Simulation summary

rSCAN gives L21 VRu$_{2}$Ga a V/N of 13 Å³/atom.
In experiments on unstrained As2Se3 (P21/c), the volume is 25.93 Å³/atom (diffraction). rev-vdW-DF2 predicts that As2Se3 (P-3m1) (+1.6% biaxial strain in the (0001) plane) has a V/N of 25 Å³/atom.
r²SCAN+D3(BJ) predicts that Sr2H4SeS3 (Cm) (-3% uniaxial strain along [001]) has a V/N of 22 Å³/atom.
optB88-vdW predicts that Ge8 Ta1 V2 W1 (P$\bar{1}$, triclinic) has a V/N of 16 Å³/atom.
r2SCAN gives ordered Sn$_{0.25}$Si$_{0.75}$ (P3m1, trigonal) a V/N of 23 Å³/atom.
Measurements on unstrained CsO (Immm) find a volume of 26.11 Å³/atom (diffraction). GAM gives CsO (Cmce) (+0.75% uniaxial strain along [010]) a V/N of 28 Å³/atom.
HSE06 predicts that Ir1 Ru1 W2 (I4/mmm, tetragonal) has a V/N of 15 Å³/atom.
rMS-RPBEl gives Al1 Ba1 Ga3 O8 Sr1 (P3, trigonal) a V/N of 15 Å³/atom.
LDA gives Ni1 Pt1 (R$\bar{3}$m, rhombohedral) a V/N of 13 Å³/atom.
In experiments on unstrained ZnS (10-layer polytype, P63mc), the volume is 19.76 Å³/atom (diffraction). MACE-MPA-0 (machine-learned potential) predicts that 10H-ZnS (+1.5% biaxial strain in the (11-20) plane) has a V/N of 21 Å³/atom.
r²SCAN-L predicts that B2 Ni3 Sc1 (P6/mmm, hexagonal) has a V/N of 10 Å³/atom.
r2SCAN predicts that P1 S3 Sb2 Sc6 (C2/m, monoclinic) has a V/N of 20 Å³/atom.